Computed values

| Compound | Symmetry | Theory | Remark | Formation energy [eV/atom] | experiment |
|---|---|---|---|---|---|
| BaCu3O4 | No. 65 | AM05 | doubtful: it includes the strain energy of another functional's geometry | -1.08 | - |
| Ti2Mo3 | No. 12 | MACE-MPA-0 (machine-learned potential) | - | -0.09 | - |
| Fe2Pt2PdNi2 | No. 12 | GGA-PBEsol | - | -0.11 | - |
| L21 Co2FeAl | - | AM05 | - | -0.34 | Co2FeAl (alloy, Pm-3m): formation enthalpy = -90 kJ/mol (298 K, high-temperature direct synthesis calorimetry) |